Crystal; Symmetry; System; Theory; Remark; Largest spin moment on one atom [μB]; experimental value
CoAu2In2; P3m1; -; PBEsol; -; 1.064; -
MnGa2O4 (manganese gallium oxide); C2/m; (110) face, 11.5 Å film; PBEsol; not the ground state; 4.150; -
Ti3Fe4P4 (titanium iron phosphide); Immm; Mn at the Ti position (Mn_Ti) (6-fold site), 1 in 9; GAM; doubtful; 3.826; -
Rb2CaBr4 (rubidium calcium bromide); C2/m; Te at the Br position (Te_Br) (next to 2 Ca), 1 in 20; PBEsol; doubtful: two programs disagree under PBEsol; 0.579; -
Y2O2BrI; P4mm; Te at the Br position (Te_Br), 1 in 4; RS-DDH; doubtful: differences from other cells or methods may come from unequal k-meshes, smearings or other settings; 0.661; -
Ba2UMnS4O2; I4/mmm; -; optB88-vdW+U; -; 4.479; -
MgCr5Te3Se5; Cm; -; HSE06; -; 3.614; -
ErAgW2O8 (erbium silver tungsten oxide); C2/m; -; TASK; -; 2.897; -
Ga2V2O7 (gallium vanadium oxide); C2/m; (010) face, 8.5 Å film; HISS; -; 0.819; -
NpI3 (neptunium iodide); Cmcm; 2D slab, 2 layers; rVV10; -; 3.846; -
WTi2VO8 (tungsten titanium vanadium oxide); Cmmm; neutral W on the Ti site (W_Ti), 24-atom cell; r2SCAN; not the ground state; 1.879; -
Gd2GeO5; P21/c; -; PBEsol; -; 6.866; -
V2CdCl6; C2/m; -; HSE06; not the ground state; 2.643; -
MoIr; -; (110) film, about 10 Å thick ({100} on the underlying cubic axes), with Co for the outermost Ir; PBEsol+SOC; doubtful; 0.733; -
KNaGdTaO5; P4/nmm; -; EV93; -; 6.748; -
Mn2ZrWO8 (manganese zirconium tungsten oxide); Cmmm; -; TASK; not the ground state; 3.907; -
PbFCl-type DyOCl; -; -; PBE0; -; 4.926; ordered moment 10.1 μB (tetragonal PbFCl-type, for Dy, 3.5 K, powder neutron diffraction)
Rb4Sr8Bi4O19F; Fmmm; -; PBEsol; doubtful; 0.019; -
RaCuB2O5; C2; neutral Cu self-interstitial (Cu_i), 27-atom cell; r2SCAN+rVV10; -; 0.655; -
K2CuNiF6 (potassium copper nickel fluoride); I4/mmm; -; optB88-vdW; -; 1.327; -
MnSO4; Cmcm; -; MS2; -; 4.477; ordered moment 4.8 μB (orthorhombic, for Mn, 4.2 K)
Y2NiF8 (yttrium nickel fluoride); C2/m; -; PBEsol+U; -; 1.794; -
Mn2HfWO8; Cmmm; (010) surface, 10.5 Å film; r2SCAN; not the ground state; 3.478; -
CoSb2O6; P-31m; (10-10) face, 9.0 Å film; r2SCAN; not the ground state; 2.736; -
BaIrPdO6; P312; (11-20) surface, 10.5 Å film; HSE12s; -; 0.762; -
K2PuCl6 (potassium plutonium chloride); C2/m; (001) face, 12.0 Å film; LDA+U; -; 3.983; -
MgRhF6 (magnesium rhodium fluoride); R-3; -; r2SCAN; -; 0.636; -
Sr2AlNbO6 (strontium aluminum niobium oxide); Fm-3m; Ga at the Nb position (Ga_Nb), 1 in 4; TASK; -; 0.189; -
NiO (nickel oxide); R-3m; -; CAM-B3LYP; -; 1.703; ordered moment 1.94 μB (for Ni, 2 K, neutron powder diffraction)
MnCu2TeO6; R3; -; N12; -; 0.329; -
Sr2MnTeO6; I4/m; -; HISS; not the ground state; 4.412; -
FeIn2Se4; I-42m; (101) surface, 15.4 Å film; HSE06; -; 3.560; -